When HfCrCN (P3m1) is calculated with DFT-r2SCAN, the density of states within about 0.2 eV of the Fermi level is 0.405 states/eV per atom and the mean Fermi velocity is 3.126 10⁵ m/s.

We ran DFT-r2SCAN on TlCrVO₅ (Pmn2₁) and found that its net moment is 0.25 μB per atom.

When ZrTi₂N₃ (P3̄m1) is calculated with DFT (LDA), the lowest optical phonon at the zone centre (negative if imaginary) is 174.8 cm⁻¹.

When InAlP₂ (P4̄m2) (biaxial ε∥ = +0.8%, (001) plane) is calculated with PET-MAD-S 1.6 (machine-learned potential) (remark: without LO-TO splitting), the top optical phonon is 402 cm⁻¹.

We ran PW91 on PtCo₂Ni (P3m1) (uniaxially strained by -1.6% along [11̄00]) and found that its density of states within about 0.2 eV of the Fermi level is 0.898 states/eV per atom, its mean Fermi velocity is 3.527 10⁵ m/s, its spin polarisation near the Fermi level is -62.34 %, its largest spin moment on one atom is 1.793 μB, its energy relative to the unstrained cell is 3.102 meV/atom and its uniaxial stress, positive in tension is -5.075 GPa.

When CTi3O8 (R3m) is calculated with SevenNet-l3i5+D3(BJ) (machine-learned potential) (remark: without LO-TO splitting), the top optical phonon is 1192 cm⁻¹.

We ran DFT-PBEsol on Cr₂WMoN₄ (P3m1) (biaxial ε∥ = -1.2%, (0001) plane) (remark: doubtful) and found that its strain normal to the (0001) plane is 0.664 %.

When LaFe₅ (P6/mmm) is calculated with DFT-r2SCAN, the volume is 15.9 Å³ per atom.

When Cd3BeS3Se (P3m1) is calculated with PET-MAD-S 1.6 (machine-learned potential), the shear modulus (Hill average) is 12.77 GPa, the Young's modulus (Hill average) is 35.77 GPa, the elastic constant C11 is 67.62 GPa, the elastic constant C12 is 54.26 GPa, the elastic constant C13 is 45.13 GPa and the elastic constant C33 is 127.8 GPa.

When rock-salt ScN is calculated with DFT-PBE (remark: without LO-TO splitting), the top optical phonon is 281 cm⁻¹. When ScN (Fm-3m) is measured, the highest zone-centre phonon is 340.7 cm⁻¹ (film, spectroscopic ellipsometry).

We ran DFT (LDA) on WPt₃SSe₇ (P3m1) and found that its volume is 19.8 Å³ per atom.

When cubic Si₃N₄ (biaxial ε∥ = +0.8%, (110) plane) is calculated with DFT-PBEsol, the mean electron mass is 0.38 electron masses. In experiments on Si3N4 (amorphous), the electron mass is 0.5 m_e (film, approximate value).

We ran DFT-PBEsol on MnRu₃ (P4/mmm) (remark: doubtful) and found that its density of states within about 0.2 eV of the Fermi level is 1.250 states/eV per atom, its mean Fermi velocity is 4.465 10⁵ m/s, its Drude plasma energy (mean over directions) is 8.520 eV, its Drude plasma energy (in the basal plane) is 8.775 eV, its Drude plasma energy (along c) is 7.986 eV and its resistivity times mean free path, ρλ (mean over directions) is 4.042 10⁻¹⁶ Ω m².

When Ba2ZrTiO6 (Amm2) (+1% uniaxial strain along [100], other dimensions held) is calculated with DFT-PBE, the hole mass (harmonic mean over directions) is 1.380 m_e, the energy relative to the unstrained cell is 1.013 meV/atom and the uniaxial stress, positive in tension is 2.517 GPa.

We ran DFT-r2SCAN on Na₂Mn₂Si₂O₇ (Ama2) and found that its net moment is 0.00 μB per atom.

We ran DFT-r2SCAN on V₄C₂AsCl (P6̄m2) and found that its density is 5.809 g/cm³, its mean distance to the nearest neighbour is 2.183 Å, its lattice constant a is 3.116 Å, its lattice constant c is 11.49 Å and its mean distance from the V site to its 3 nearest neighbours is 2.056 Å.